DFT results

CaMgMn4O10 (Amm2) by vdW-DF-cx (remark: not the ground state) => magnetic moment 0.71 μ_B/atom
Ca4TiSiO8 (Cmmm) by PBEsol => min. optical phonon freq. at Γ (imag. as negative) -45.02 cm-1, average high-frequency dielectric constant 4.510, direction-averaged n(0) 2.124
MgAl2O4 spinel (Fd-3m), +0.75% uniaxial strain along [111] by AM05 => computed energy band gap 5.28 eV
AsSb (P6_3/mmc) by r2SCAN+D3(BJ) => heat of formation 0.16 eV/atom
monoclinic NaSbS2 (C2/c), initial structure: C2/c by PBEsol => heat of formation -0.72 eV/atom
Ta3Cr4 (I4/mmm), on the lattice of Ta3Nb4 by r²SCAN (remark: doubtful) => second-order elastic constant C44 28.34 GPa, Poisson's ratio (Voigt–Reuss–Hill average) -0.084, polycrystalline longitudinal sound velocity 2.378 km s⁻¹, speed of sound (shear waves, polycrystal) 1.745 km s⁻¹, elastic-constant Debye temperature TD 213.5 K
BaSr2MgTe4 (P2/m) by MACE-MPA-0 (machine-learned potential) => average volume per atom 36.8 Å³/atom
Al5NP2As2 (R3m) by r²SCAN => average volume per atom 19.2 Å³/atom
Cs2CeCl6 (P-3m1) by DD-r2SCANH => computed minimum direct band gap 5.106 eV
Fe2Co3PdNi2 (Cmmm) by PBEsol => density of states N(E) averaged over approximately EF ± 0.2 eV 0.831 states/eV per atom, DOS spin polarization near EF -60.20 %, maximum site-projected spin moment 2.724 μB, MCA energy (positive for easy-axis anisotropy) 0.011 meV per atom, MCA energy density (+ easy axis, − easy plane) 0.151 MJ/m³, orbital magnetic moment μL of the most magnetic species 0.054 μB
Ga2TeS (P-3m1) by LDA (remark: doubtful: the gap is so narrow that the bands may be crossed or inverted) => computed energy band gap 0.02 eV
LaCeMn2Al6 (Fm-3m) by MACE-MPA-0 (machine-learned potential) => heat of formation -0.33 eV/atom
TiSn3Se8, freestanding sheet by HSE06 => electron affinity χ 5.69 eV
Au2Sn3Pb (P4_2/mcm) by PET-OMat-S (machine-learned potential) => heat of formation -0.13 eV/atom
ScP (P-6m2), uniaxial strain ∥ [11-20]: +3% by CHGNet 0.3.0 (machine-learned potential) => strain energy 4.896 meV per atom, axial stress under uniaxial loading (tensile positive) 2.676 GPa
Al3B3N4As2 (P3m1) by PBEsol => density of states N(E) averaged over approximately EF ± 0.4 eV 0.113 states/eV per atom
Sr2HfZrF12 (C222) by PBEsol => heat of formation -3.87 eV/atom
Ag2Al (Cmmm), uniaxial strain ∥ [010]: -1% by EAM (force field) (remark: doubtful: it relaxed to a cell whose proportions differ from the given one's by over 8%) => average volume per atom 16.8 Å³/atom
Sr2CuN2O8 (C2/m) by AM05 => maximum site-projected spin moment 0.004 μB
Fe3Pd (Immm) by WC (remark: doubtful: it includes the strain energy of another functional's geometry) => heat of formation 0.06 eV/atom
FePt4Zn (P4/mmm) by AM05 (remark: doubtful: it includes the strain energy of another functional's geometry) => heat of formation -0.32 eV/atom
Mn2Co2Nb2O9 (P1) by PBE+U => maximum site-projected spin moment 4.570 μB
Fe2Si8As3P5 (P1), P1 configuration, 58% heteroatomic pairs by PET-OMat-S (machine-learned potential) => average volume per atom 16.8 Å³/atom
Sr3CdPtO6 (R-3c) by PET-OMat-S (machine-learned potential) => average volume per atom 14.7 Å³/atom; vs observed: volume = 14.14 Å³/atom (293 K, diffraction)
C18H10F3NO6S4 (P-1), at a pressure of 2 GPa by rVV10 => computed energy band gap 0.89 eV
CuAgB2Se4 (I-4), +0.5% (001) biaxial strain by PET-MAD-S 1.6 (machine-learned potential) => average volume per atom 18.1 Å³/atom
Au6NiBi (P4/mmm) by HSE03 => second-order elastic constant C33 131.2 GPa, second-order elastic constant C44 14.83 GPa, Poisson's ratio (Voigt–Reuss–Hill average) 0.446, polycrystalline longitudinal sound velocity 2.900 km s⁻¹, speed of sound (shear waves, polycrystal) 0.904 km s⁻¹, elastic-constant Debye temperature TD 116.6 K
RuIr7 (Fm-3m) by GFN1-xTB (tight binding) => polycrystalline longitudinal sound velocity 4.298 km s⁻¹, speed of sound (shear waves, polycrystal) 2.442 km s⁻¹, elastic-constant Debye temperature TD 327.4 K
Cu6SiGe (Pmm2) by BEEF-vdW => spectral reflectance at 589 nm 52.23 %, real refractive index (589 nm) 2.930, extinction coefficient k at 589 nm 3.014, real refractive index (193 nm) 1.431, extinction coefficient k at 193 nm 2.032
Ag3Mn3VS8 (R-3m), -0.75% (0001) biaxial strain by PBEsol => computed energy band gap 0.00 eV
MnPt9Au2 (P4/mmm), -0.75% (100) biaxial strain by MACE-MPA-0 (machine-learned potential) => strain energy 1.065 meV per atom, mean biaxial stress (tension positive) -1.470 GPa
SiH4 (I-43m), -1.6% (111) biaxial strain by rVV10 (remark: doubtful: two programs disagree under rVV10) => average volume per atom 12.3 Å³/atom